SmDyBr$_3$ [C2/m] by HSE (remark: 4f levels left out) → calculated least direct gap 1.23 eV
Ag$_2$As$_3$ [C2/m] by r²SCAN → mean Bader basin volume (Ag) 23.1 Å³, mean Bader basin volume (As) 22.9 Å³
Na$_2$YScTe$_4$ [P2/m] by HSE → calculated least direct gap 1.59 eV, calculated band gap with spin-orbit coupling 1.28 eV, calculated least direct gap with spin-orbit coupling 1.28 eV
C$_{15}$H$_{22}$N$_2$ [P2$_1$] by r²SCAN+rVV10 → mean Bader charge (C) 0.13 e, mean Bader charge (H) 0.02 e, mean Bader charge (N) -1.19 e
Sc$_2$HfZn$_3$ [P4/mmm] by r²SCAN → log moment slope with log volume 0.00, hydrostatic bulk modulus 94.1 GPa
Ag$_7$NbS$_6$ [P1] by r²SCAN → formation energy -0.34 eV/atom
NaCuPuS3 [Cmcm] by r²SCAN → other spins edge below the valence band top 0.48 eV, other spins edge above the conduction band bottom 1.31 eV
LaMgCo$_2$Ge$_2$ [P4mm] by r²SCAN → resistivity times mean free path along worst axis 40.1 ×10⁻¹⁶ Ω m², spin polarisation of current 32 %
VZn$_3$ [P4/mmm] by r²SCAN → volume 13.9 Å³/atom; vs measured: VZn3 (Pm-3m): volume 14.24 Å³/atom (diffraction)
BaLaAgTeS$_2$ [Cmcm] by r²SCAN+rVV10 shifted to the HSE06 gap → refractive index at long wavelengths 2.47, electronic permittivity 6.11, refractive index at 589 nm 2.68, birefringence at long wavelengths 0.059, birefringence at 589 nm 0.098, onset of direct absorption at 1 per μm 2.78 eV
Nb3SnH2 [Ama2] by r²SCAN → electrons per atom (filled shells, Nb 4d) 4.4, band centre from the Fermi level (filled shells, Nb 4d) -2.67 eV, electrons per atom (filled shells, Sn 5s) 1.2, band centre from the Fermi level (filled shells, Sn 5s) -8.63 eV, electrons per atom (filled shells, Sn 5p) 2.8, band centre from the Fermi level (filled shells, Sn 5p) -3.57 eV
CaCuGa$_2$Al [I$\bar{4}$m2] by r²SCAN → nearest neighbours (Ga–Ga) 2.50 Å, nearest neighbours (Cu–Ga) 2.53 Å, nearest neighbours (Ga–Al) 2.53 Å, nearest neighbours (Ca–Ga) 3.14 Å